When Re6PdAl3 (space group P4/mmm) is calculated with PBE, the energy of formation is -0.23 eV per atom.
We ran r2SCAN on Na2CuCoF6 (space group P1) and found that its largest atomic moment is 2.51 μB, its magnetisation is 0.19 T and its lead of parallel spins over the best other order is -34 meV per magnetic atom.
We ran r2SCAN on tetragonal Tb2AgTl (space group P4/mmm) and found that its volume is 25.5 Å³ per atom.
When trigonal Pd3P2S8 (space group P-3m1) is calculated with PBE, the energy of formation is -0.34 eV per atom.
We ran LDA against the same mixture on orthorhombic BeAl2C2 (space group Pnma) (compare: mixture) and found that its energy in LDA above the mixture of its competing phases is 34 meV per atom.
We ran PBEsol+DMFT at 600 K with a fixed double counting on tetragonal KNi2TeS (space group I4mm) (double counting: fixed, kelvin: 600) and found that its magnetic ions' share of the states at the poorer edge of the gap by DMFT, taken as 0 if there is no gap or a wide band sets it is 0.0 %.
We ran PBE on vacancy-ordered double perovskite Cs2WCl6 (space group Fm-3m) and found that its volume is 33.2 Å³ per atom. Experiment gives it a volume of 29.87 Å³/atom (293 K, diffraction).
We ran r²SCAN+rVV10 on orthorhombic CsCuTe4 (space group Pnnm) and found that its volume is 36.1 Å³ per atom.